| compound | symmetry | system | method | remark | result | expt. |
|---|---|---|---|---|---|---|
| wurtzite aluminum nitride | - | (10-10) surface plane, 13.5-Å-thick slab | HSE06@PBE | - | theoretical smallest direct gap 4.129 eV | bulk AlN (adamantine, P63mc): band gap 6.2 eV (300 K) |
| theta-Al2O3 | C2/m | (100) surface, 11.6 Å film | RPBE | doubtful: it includes the strain energy of another functional's geometry | surface energy 0.43 J/m2 | Al2O3 (phase not stated): mean surface energy 0.905 J/m² (polycrystal) |
| LaNiSi | I41md | - | GGA-PBE | - | density of states within about 0.2 eV of the Fermi level 0.770 states/eV per atom | - |
| potassium gold antimonide K2AuSb | Cmcm, #63 | - | GGA-PBE | - | energy of formation -0.52 eV/atom | - |
| indium aluminum gallium nitride In3AlGa2N6 | Cm, #8 | - | GGA-PBEsol | - | density 6.255 g/cm³; mean distance to the nearest neighbour 1.994 Å; lattice constant a 12.31 Å; lattice constant b 3.330 Å; lattice constant c 7.982 Å; β of the conventional cell 105.1 ° | - |
| magnesium oxide | - | (001) thin film, roughly 8 Å in thickness, outermost Mg sites occupied by Zn | HSE06@PBE | - | theoretical smallest direct gap 4.228 eV | - |
| LiGe2N3 | Cmc21 | (110) surface, 14.3 Å film | GGA-PBEsol | - | theoretical band gap 2.53 eV | bulk LiGe2N3 (Cmc21): band gap 4.16 eV |
| tungsten molybdenum telluride WMoTe4 | Pmma, #51 | 2D slab, 1-layer slab | rev-vdW-DF2 | - | mean electron mass 0.46 m_e | - |
| monoclinic hafnia | P21/c, #14 | N on the O site (N_O) (3-fold site), dopant: N, 12.5% | GGA-PBEsol | doubtful | largest spin moment on one atom 0.488 μB | - |
| wurtzite GaAs | P63mc | (10-10) surface, 3.5 Å film | PBE0@PBE | - | theoretical band gap 3.14 eV | bulk GaAs (zincblende, F-43m): band gap 1.42 eV (300 K, spectroscopic ellipsometry) |
| Ta3Nb2C5 | R-3m | neutral Nb vacancy, 40-atom cell | GGA-PBE | - | mean outward shift of the defect site's first shell of neighbours 0.030 Å; largest shift of a host atom 0.085 Å | - |
| α-germanium telluride | - | (11-20) surface plane, 10.4-Å-thick slab | GGA-PBEsol | - | surface energy 0.40 J/m2 | - |
| Ti-Ru-Al compound TiRu2Al | P4/mmm, #123 | Ag on the Ru site (Ag_Ru), dopant: Ag, 25% | optB88-vdW | - | density of states within about 0.4 eV of the Fermi level 0.391 states/eV per atom | - |
| hexagonal close-packed zirconium | - | (11-20) surface plane, 11.1-Å-thick slab | r²SCAN | - | density of states within about 0.2 eV of the Fermi level 0.890 states/eV per atom | - |
| SSeSn | C2/m, #12 | - | PBE+D3(BJ) | - | volume 24.2 Å³/atom | - |
| GeIn2Te4 | - | Cl on the Te site (Cl_Te) (6-fold site) in a sheet, dopant: Cl, 25% | LDA | doubtful | work function 4.56 eV | - |
| Mn-Co-Ni compound MnCo2Ni | Pmm2, #25 | (110) surface plane, 4.1-Å-thick slab | GGA-PBE | - | work function 4.71 eV | - |
| thortveitite-type indium disilicate | - | N on the O site (N_O) (site 2 of 3), dopant: N, 14.3% | HSE06@PBE | - | theoretical gap between filled and empty levels 2.219 eV; net spin moment of the cell 1 μB; largest spin moment on one atom 0.264 μB | - |
| zinc-blende indium antimonide | - | (110) surface plane, 6.9-Å-thick slab | GGA-PBE | - | electron affinity 4.40 eV | electron affinity 4.59 eV (single crystal, (110) face, photoelectric threshold minus gap) |
| ScBN2 | Pmn21 | - | WC | - | theoretical band gap 0.73 eV | - |
| SiC7 | P-42m | neutral Si vacancy, under +0.8% of biaxial strain in the (001) plane, 32-atom cell | PW91 | - | net spin moment of the cell 2 μB; largest spin moment on one atom 0.366 μB | - |
| Al5SbP2As2 | P1 | - | BLYP+D3(BJ) | doubtful: it includes the strain energy of another functional's geometry | energy of formation -0.60 eV/atom | - |
| GeN4Si2 | P21/m, #11 | - | GGA-PBEsol | - | theoretical widest gap near the Fermi level 3.547 eV; theoretical gap between filled and empty levels 3.547 eV | - |
| In-Ga-Bi compound InGaBi2 | R-3m, #166 | (11-20) surface plane, 8.5-Å-thick slab | GGA-PBE | - | surface energy 0.32 J/m2 | - |
| GeSSe | P21/m, #11 | 2D slab, 1-layer slab | PBE+D3(BJ) | - | mean distance to the nearest neighbour 2.459 Å; height between the outermost atoms 3.065 Å; lattice constant a 3.494 Å; lattice constant b 6.060 Å | - |
| aluminum indium gallium selenide Al3In2GaSe6 | - | 2D slab | r²SCAN | - | energy of formation -0.76 eV/atom | - |
| Mg3PbS3Se3Sn2 | Cm, #8 | - | PET-OMat-S (machine-learned potential) | - | volume 23.4 Å³/atom | - |
| Ba-Sr-Ga-Al compound BaSrGa3Al | P3m1, #156 | - | GGA-PBEsol | - | volume 27.2 Å³/atom | - |
| Al4AsP2Sb | R3m, #160 | - | GGA-PBE | - | theoretical band gap 0.33 eV | - |
| Ga6S2SeTe3 | - | 2D slab | HSE | - | theoretical widest gap near the Fermi level 1.945 eV; theoretical gap between filled and empty levels 1.945 eV | - |
| rock-salt barium selenide | - | (110) surface plane, 6.9-Å-thick slab | PBEsol+D3 | doubtful: it includes the strain energy of another functional's geometry | surface energy 0.82 J/m2 | - |
| BaTiTe3 | P63/mmc | - | MACE-MPA-0 (machine-learned potential) | - | volume 31.8 Å³/atom | - |